Computed values

[r²SCAN] C5 Nb5 Ti1 (space group C2/m): cell volume per atom = 11.9 Å³/atom
[r²SCAN+U+rVV10] Ca1 Cl2 Co4 O12 Te4 (space group C2/c): cell volume per atom = 15.5 Å³/atom [expt.: volume = 15.96 Å³/atom (296 K, diffraction)]
[r²SCAN+rVV10] LiBH4·H2O (space group P21/c): cell volume per atom = 8.8 Å³/atom
[r²SCAN+rVV10] Ge1 Sb2 Te4 (space group R3m): cell volume per atom = 31.1 Å³/atom
[r²SCAN] Cr₂.₂₅Nb₀.₇₅B₄ (space group Immm), chemically disordered alloy: cell volume per atom = 8.8 Å³/atom
[r²SCAN] thortveitite (Sc₂Si₂O₇) (space group C2/m): cell volume per atom = 11.5 Å³/atom [expt.: volume = 11.47 Å³/atom (diffraction)]
[r²SCAN] Ca5Ir3O12 (space group P-62m): cell volume per atom = 12.2 Å³/atom
[r²SCAN] Mg₀.₁₂₅Zn₀.₈₇₅SiP₂ (space group I4̄2d), chemically disordered alloy: cell volume per atom = 19.2 Å³/atom
[r²SCAN+rVV10] laitakarite (Bi₄Se₂S): cell volume per atom = 29.9 Å³/atom
[r²SCAN] Lu2Sn2O7 (space group Fd-3m): cell volume per atom = 12.4 Å³/atom
[r²SCAN+rVV10] ScPTe (space group Pmmn): cell volume per atom = 22.5 Å³/atom
[r²SCAN+rVV10] In₀.₉₂₇La₀.₀₇₃P (space group F4̄3m), chemically disordered alloy: cell volume per atom = 25.9 Å³/atom
[r²SCAN] (Gd₀.₁₂₅La₀.₈₇₅)₂Sn₂O₇ (space group Fd3̄m), chemically disordered alloy: cell volume per atom = 13.9 Å³/atom
[r²SCAN] Sc₀.₇₅Bi₀.₂₅VO₄ (space group I4₁/amd), chemically disordered alloy: cell volume per atom = 12.4 Å³/atom
[r²SCAN] CuAl0.25Fe0.75S2 (space group I-42d), random alloy: cell volume per atom = 18.1 Å³/atom
[r²SCAN+U] GdV0.875Ti0.125O3 (space group Pnma), random alloy: cell volume per atom = 11.6 Å³/atom
[r²SCAN] Ta₀.₂₅Au₀.₇₅ (space group Im3̄m), chemically disordered alloy (remark: The cell didn't keep the structure that is given, since its atoms lie 0.41 Å (rms) from their sites and it was strained by 12%, so its values are those of a distorted form): cell volume per atom = 17.5 Å³/atom
[r²SCAN+rVV10] Cd(H2PO3)2·H2O (space group P-1): cell volume per atom = 10.1 Å³/atom [expt.: volume = 10.47 Å³/atom (diffraction)]
[r²SCAN] Ga1 Pd1 (space group P2₁3): cell volume per atom = 14.8 Å³/atom [expt.: volume = 14.68 Å³/atom (295 K, diffraction)]
[r²SCAN] Sc3InN0.25C0.75 (space group Pm-3m), random alloy: cell volume per atom = 18.5 Å³/atom
[r²SCAN+rVV10] Rh1 Sb1 Te4 (space group P2/m): cell volume per atom = 27.3 Å³/atom
[r²SCAN] Cu₂ZnSi₀.₁₂₅Ge₀.₈₇₅S₄ (space group Pmn2₁), chemically disordered alloy: cell volume per atom = 18.5 Å³/atom
[r²SCAN+rVV10] Ag1 Hg1 Sb1 Se2 (space group P2₁/m): cell volume per atom = 28.4 Å³/atom
[r²SCAN+rVV10] TlSe-type InGaTe₂: cell volume per atom = 29.8 Å³/atom